AuGaSeTe (P4mm) / DFT (PBEsol) (remark: without LO-TO splitting) / top zone-centre optical mode: 186 cm⁻¹
SiGe7 (P-43m), -2% biaxial strain in the (110) plane / DFT (PBEsol) / cell volume per atom: 21.9 A^3/atom
Li2SiO3 (Cmc21), -2.4% biaxial strain in the (100) plane, other dimensions held / DFT-LDA / mean NN distance: 1.692 Å / minimum first-shell distance around Li: 1.855 Å / longest Li bond length in the first coordination shell: 2.030 Å
Ge5C3 (P-43m), on the lattice of Si5C3 / PET-MAD-S 1.6 (machine-learned potential) (remark: without LO-TO splitting) / top zone-centre optical mode: 744 cm⁻¹
orthorhombic WMo3S8 (Imm2, orthorhombic) / PET-OMat-S+D3(BJ) (machine-learned potential) / E_form: -1.00 eV per atom
orthorhombic InB2N3 (Fmm2, orthorhombic) / r2SCAN+SOC / calculated direct gap Eg,dir: 3.536 eV
cubic Mg2HfZrO6 (Fm-3m, cubic) / DFT (PBE) (remark: doubtful) / hole effective mass (harmonic mean over directions): 1.642 m₀
orthorhombic SiPBr (Ima2, orthorhombic) / PET-MAD-S 1.6+D3(BJ) (machine-learned potential) (remark: doubtful: it relaxed to a cell whose proportions differ from the given one's by over 8%) / bulk elastic modulus: 15 GPa
Ge2SSe3 (C2), -1.2% biaxial strain in the (001) plane / DFT (r2SCAN) / longest Se bond length in the first coordination shell: 2.370 Å / relative change in the (001) interplanar spacing: 1.227 %
tetragonal HfSiGe2 (P-4m2, tetragonal) / DFT (r2SCAN) / DOS near EF (about ±0.2 eV): 0.294 states/eV per atom / mean Fermi velocity ⟨vF⟩: 3.217 10⁵ m/s / elastic tensor component C11: 94.08 GPa / elastic tensor component C12: 40.11 GPa / elastic tensor component C13: 62.86 GPa / elastic tensor component C33: 131.6 GPa
monoclinic Sr2VOF6 (Cc, monoclinic) / PBE+U / magnetic moment: 0.10 μB per atom
white tin (elemental tin), -1.6% uniaxial strain parallel to [110] / PET-OMAD-S (machine-learned potential) (remark: without LO-TO splitting) / top zone-centre optical mode: 133 cm⁻¹ [experiment: unstrained Sn (beta-Sn, body-centred tetragonal, I41/amd): highest zone-centre phonon 125.1 cm⁻¹ (300 K, Raman scattering)]